Simulation summary

Crystal; Symmetry; System; Functional; Remark; Result; observed
trigonal Mg2Cd2Se3Te; No. 156; -; DFT (PBE); -; "lattice constant a 4.405 Å; lattice constant c 14.31 Å; density 4.405 g/cm³; mean distance to the nearest neighbour 2.651 Å; shortest distance between two atoms 2.592 Å"; -
monoclinic cadmium magnesium zinc telluride (CdMgZn2Te4); No. 6; -; PET-OMAD-S (machine-learned potential); -; bulk modulus 42 GPa; -
alpha-SnSe; Pnma; -; DFT (LDA); doubtful: the k-points may have missed a band edge, or a crossing of bands; theoretical band gap 0.70 eV; band gap 0.89 eV (orthorhombic (GeS-type, Pnma), single crystal, 300 K, optical absorption)
Pt2Mo-type VNi2; Immm; (001) surface, 3.8 Å film; DFT (PBEsol); -; "mean distance to the nearest neighbour 2.497 Å; distance between the film's outermost nuclei 2.533 Å; shortest distance between two atoms 2.497 Å"; -